Calculations on TiNb3Li4 in No. 229 with GGA-PBEsol yield a minimum optical phonon frequency ω_min at the Γ point (imaginary modes negative) of 60.40 1/cm.
With SCAN, we obtain for TaVWC2 in No. 160 an enthalpy of formation of -0.4 eV per atom.
With MACE-MPA-0+D3(BJ) (machine-learned potential), we obtain for tetragonal BiOCl in P4/nmm (+2% uniaxial strain along [001]) a volume per atom of 19 Å³ per atom. Measurements on unstrained BiOCl (P4/nmm) find a volume of 18.52 Å³/atom (diffraction).
Calculations on InGa2PBi2 in No. 119 (+2% uniaxial deformation along [100], cell otherwise fixed) with SevenNet-0 (machine-learned potential) yield an E_strain of 1.328 meV per atom and a uniaxial stress (+ tensile, − compressive) of 0.689 GPa.
Calculations on 1T-PtTe2 with r2SCAN+rVV10 yield a density of states within about 0.2 eV of the Fermi energy of 0.383 states/eV per atom and an avg. Fermi velocity vF of 5.566 10⁵ m/s.
With optB88-vdW, we obtain for tetragonal BiOBr in P4/nmm (+0.75% uniaxial strain along [100]) a me* of 0.36 m₀.
With LDA, we obtain for CsBa2PI2 in No. 187 (shear strain of +3.38% between the [0001] and [11-20] directions) (remark: without LO-TO splitting) a maximum zone-center phonon frequency (no LO-TO splitting) of 229 1/cm.
With rSCAN, we obtain for SrMnO3 in No. 221 (P = 4.5 GPa) a density of states within about 0.2 eV of the Fermi energy of 0.123 states/eV per atom, a DOS spin polarization near EF of -39.86 % and a maximum site-projected spin moment of 2.708 Bohr magnetons. Measurements on SrMnO3 (Pm-3m) at ambient pressure find an ordered moment of 2.6 μB (for Mn, 77 K, neutron diffraction).
With GGA-PBE, we obtain for ZnPdO2 in Pmna a me* of 0.51 m₀.
Calculations on SrZrAu2Ga2 in No. 44 (P = 0.5 GPa) with PET-OMat-S (machine-learned potential) yield a volume per atom of 22 Å³ per atom.
Calculations on L12 LaSn3 with GGA-PBE (remark: without LO-TO splitting) yield a maximum zone-center phonon frequency (no LO-TO splitting) of 136 1/cm.
With PET-OMat-S (machine-learned potential), we obtain for GaAlN2 in No. 156 a volume per atom of 11 Å³ per atom.
With SCAN, we obtain for PtGe2 in No. 58 a density of states within about 0.4 eV of the Fermi energy of 0.337 states/eV per atom.
Calculations on Cu2InAlO4 in No. 12 with RPBE yield an enthalpy of formation of -1.4 eV per atom.
Calculations on GaAlAsP in No. 8 (-1.5% [100] uniaxial strain) with LDA yield an orientationally averaged effective hole mass (harmonic average) of 0.209 m₀.
Calculations on WS2 in No. 194 (+4.5% [1-100] uniaxial strain) with PET-OMat-S+D3(BJ) (machine-learned potential) (remark: without LO-TO splitting) yield a maximum zone-center phonon frequency (no LO-TO splitting) of 429 1/cm. Experimentally, WS2 (P63/mmc) has a highest zone-centre phonon of 438 cm⁻¹ (at 300 K, by infrared reflectance, on a pressed pellet).
With HSE, we obtain for WMoO4 in No. 187 a calculated energy gap of 1.0 eV.
With r²SCAN, we obtain for WReSe4 in No. 187 (remark: doubtful: it includes the strain energy of another functional's geometry) an enthalpy of formation of -0.3 eV per atom.
Calculations on NaFeAs in P4/nmm with r²SCAN yield a magnetic moment of 0.0 μB/atom.
Calculations on SnSiO4 in No. 30 (shear strain of +1.12% between the [001] and [010] directions) with GGA-PBE yield a calculated Eg (direct) of 2.196 eV.
Calculations on cubic ZrO2 in Fm-3m with MACE-MPA-0 (machine-learned potential) yield a minimum optical phonon frequency ω_min at the Γ point (imaginary modes negative) of 180.3 1/cm.
With LDA, we obtain for SrCaZr2O6 in No. 44 an enthalpy of formation of -3.7 eV per atom.
Calculations on Cd4HfSnO8 in No. 10 with MACE-MPA-0 (machine-learned potential) (remark: without LO-TO splitting) yield a maximum zone-center phonon frequency (no LO-TO splitting) of 618 1/cm.
With GGA-PBE, we obtain for a two-dimensional structure of SbInSe2Te (remark: without LO-TO splitting) a maximum zone-center phonon frequency (no LO-TO splitting) of 187 1/cm.
With GGA-PBE, we obtain for Mg2MnB6 in No. 12 a density of states within about 0.2 eV of the Fermi energy of 0.300 states/eV per atom, a DOS spin polarization near EF of 0.08 % and a maximum site-projected spin moment of 2.722 Bohr magnetons.
With PET-MAD-S 1.6 (machine-learned potential), we obtain for CdZnSeTe in No. 160 (-0.8% (0001) biaxial strain) a minimum optical phonon frequency ω_min at the Γ point (imaginary modes negative) of 41.57 1/cm.
Calculations on ScSe in No. 164 (+1% (0001) biaxial strain) with PBE+D3(BJ) yield an out-of-plane strain normal to (0001) of -0.759 %.
With PET-OMAD-S+D3(BJ) (machine-learned potential), we obtain for Cd4SeTe3 in No. 25 a bulk modulus K of 48 GPa.
Calculations on LiBiHf2O6 in No. 146 with GGA-PBEsol yield a D_calc of 8.702 g/cm3, an average nearest-neighbour interatomic distance of 2.082 Å, a unit-cell parameter a of 5.580 Å, a cell length c of 14.20 Å and a mean first-shell distance at the Hf site of 2.059 Å.
Calculations on W3AlC2 in P63/mmc (+3.38% shear strain between [11-20] and [0001]) with LAK yield a calculated energy gap of 0.0 eV.
Calculations on Pt8GeSi7 in No. 6 (constrained to the Ni8GeSi7 lattice) with r²SCAN yield a calculated energy gap of 0.0 eV.
Calculations on TiVGeSi3 in C2 (-1.6% uniaxial strain along [001]) with PET-MAD-S 1.6 (machine-learned potential) yield an E_strain of 3.773 meV per atom and a uniaxial stress (+ tensile, − compressive) of -5.677 GPa.